Calculated properties

In the lab, bulk BaSe (NaCl type, Fm-3m) shows a smallest direct gap of 3.66 eV (single crystal, 2 K, direct gap at X point). HSE06@PBE gives a (110)-oriented surface of rock-salt BaSe (4.7 Å film) a computed direct gap E$_{g}$,dir of 3.240 eV.
PBE predicts that a (110)-oriented surface of orthorhombic TiSnSe$_{4}$ [No. 74] (8.0 Å film) has an E$_{vac}$ − E$_{CBM}$ of 5.52 eV.
As measured, SrF2 (fluorite, Fm-3m) has a surface energy of 0.42 J/m² (controlled cleavage). LDA predicts that the (311) surface of cubic SrF2 [Fm-3m] (8.8 Å film) (remark: doubtful: it includes the strain energy of another functional's geometry) has a specific surface energy of 1.01 J/m^2.
PBEsol gives a (10$\bar{1}$0)-oriented surface of rhombohedral Cs$_{3}$RbBr$_{2}$I$_{2}$ [No. 166] (4.5 Å film) a computed direct gap E$_{g}$,dir of 0.730 eV.
PBEsol gives a (100)-oriented surface of tetragonal InAl$_{2}$Sb$_{3}$ [No. 119] (6.7 Å film) (remark: doubtful) a WF of 4.78 eV.
PET-OMat-S (machine-learned potential) gives a neutral Sn-on-Ge antisite (site 6 of 6) in SnSi5Ge6 [P3m1] (36-atom cell, from the pure elements) an energy of formation of 0.36 eV.
LDA predicts that a sheet of WSSe [Imm2] (1 layer) has an E$_{vac}$ − E$_{CBM}$ of 3.97 eV.
optB86b-vdW gives monoclinic BiAsSb$_{2}$S$_{6}$ [No. 8] (remark: doubtful: it includes the strain energy of another functional's geometry) an enthalpy of formation of -0.33 eV/atom.
Experimentally, Zn0.8Mg0.2O (alloy, Fm-3m) has a smallest direct gap of 4.73 eV (film, abstract says band gap). HSEsol gives a (100)-oriented surface of monoclinic MgZn$_{4}$O$_{5}$ [No. 12] (8.7 Å film) a computed direct gap E$_{g}$,dir of 0.842 eV.
MACE-MPA-0 (machine-learned potential) predicts that a (11$\bar{2}$0)-oriented surface of rhombohedral ScAlO$_{3}$ [No. 161] (10.2 Å film) has a specific surface energy of 1.42 J/m^2.
PBEsol gives rhombohedral La$_{4}$HfTi$_{3}$O$_{14}$ [No. 166] a CBM effective mass of 1.04 m₀.
PET-OMat-S (machine-learned potential) gives tetragonal FeNi$_{2}$ [No. 139] an enthalpy of formation of -0.05 eV/atom.
PET-MAD-S 1.6 (machine-learned potential) predicts that TiRuGe [P4/nmm] has an elastic constant C$_{44}$ of 68.13 GPa.
LDA predicts that a (11$\bar{2}$0)-oriented surface of rhombohedral MgZnSe$_{2}$ [No. 160] (6.1 Å film) has an E$_{vac}$ − E$_{CBM}$ of 3.76 eV.
When CuO (tenorite, C2/c) is measured, the work function is 5.3 eV. PBE predicts that a (101)-oriented surface of tetragonal CuO [No. 131] (5.1 Å film) has a WF of 5.56 eV.
PET-OMAD-S (machine-learned potential) gives the (001) surface of SrSi2 [P4332] (6.5 Å film) a specific surface energy of 0.83 J/m^2.
PBEsol gives monoclinic HfTiSi$_{2}$ [No. 11] (remark: doubtful: it includes the strain energy of another functional's geometry) an enthalpy of formation of -0.85 eV/atom.
PBEsol predicts that cubic perovskite CsCdF3 [Pm-3m] has a computed largest energy gap near the Fermi level of 3.153 eV and a computed HOMO-LUMO energy gap ΔE$_{HL}$ of 3.153 eV.
PBEsol predicts that Ti5CN4 [I4/m] (remark: doubtful: it includes the strain energy of another functional's geometry) has an enthalpy of formation of -1.77 eV/atom.
PBE gives aluminum on the germanium site (Al$_{Ge}$) in phenacite-type Ge$_{3}$N$_{4}$ (1 in 12) (remark: doubtful: the moment doesn't fit the electron count, so bands are partly filled on this k-mesh) a net μ$_{spin}$ per cell of 0.831 Bohr magnetons and a max. atomic spin moment m$_{s}$ of 0.086 Bohr magnetons.
PBEsol gives a (100)-oriented surface of monoclinic CsAg$_{3}$S$_{2}$ [No. 12] (21.9 Å film) an ionisation energy of 4.02 eV.
PBEsol predicts that Ti substituting for Sc in ScCuSTe [Pmm2] (1 in 8) has an energy of substitution of 1.37 eV.
PW91 predicts that the (010) surface of Ca2Ge2Se3Te3 [Cm] (9.6 Å film) has an ionisation energy of 4.76 eV.
SCAN predicts that a neutral carbon vacancy (V$_{C}$) (next to 5 Nb and 1 Ta) in tetragonal TaNb$_{2}$C$_{3}$ [No. 139] (30-atom cell, from the pure elements) (remark: doubtful: it includes the strain energy of another functional's geometry) has an energy of formation of 0.39 eV.
In experiments on Cd0.5Zn0.5S0.5Se0.5 (wurtzite, P63mc), the band gap is 2.45 eV (film, 300 K, optical transmission). PBEsol+D3(BJ) predicts that rhombohedral CdZnSSe [No. 160] has a computed direct gap E$_{g}$,dir of 1.056 eV.
r2SCAN predicts that silicon on the phosphorus site (Si$_{P}$) (next to 4 Ga) in tetragonal Ga$_{3}$AlP$_{4}$ [No. 115] (1 in 16) has a computed largest energy gap near the Fermi level of 1.490 eV and a computed HOMO-LUMO energy gap ΔE$_{HL}$ of 0.000 eV.
When Au (fcc, Fm-3m) is measured, the mean surface energy is 1.4 J/m². EAM (force field) gives a (111)-oriented surface of cubic Au [No. 225] (18.8 Å film) a specific surface energy of 0.79 J/m^2.
PBEsol predicts that a (100)-oriented surface of orthorhombic perovskite SrZrO$_{3}$ [No. 62] (5.8 Å film) has an ionisation energy of 5.09 eV.
PBE gives orthorhombic TiPdSi$_{2}$ [No. 26] (remark: doubtful: it includes the strain energy of another functional's geometry) an enthalpy of formation of -0.48 eV/atom.
Experiment gives BN (hexagonal, P63/mmc) a formation enthalpy of -254.4 kJ/mol (298 K). r2SCAN gives orthorhombic BN [No. 42] (remark: doubtful: it includes the strain energy of another functional's geometry) an enthalpy of formation of -1.42 eV/atom.
PBE gives a (100)-oriented surface of monoclinic Cu$_{3}$In$_{2}$AlO$_{6}$ [No. 12] (15.2 Å film) (remark: doubtful: it includes the strain energy of another functional's geometry) a specific surface energy of 1.07 J/m^2.
PBE gives nitrogen on the oxygen site (N$_{O}$) (site 6 of 6) in orthorhombic Hf$_{3}$ZrO$_{8}$ [No. 25] (1 in 16) a net μ$_{spin}$ per cell of 1 Bohr magnetons and a max. atomic spin moment m$_{s}$ of 0.432 Bohr magnetons.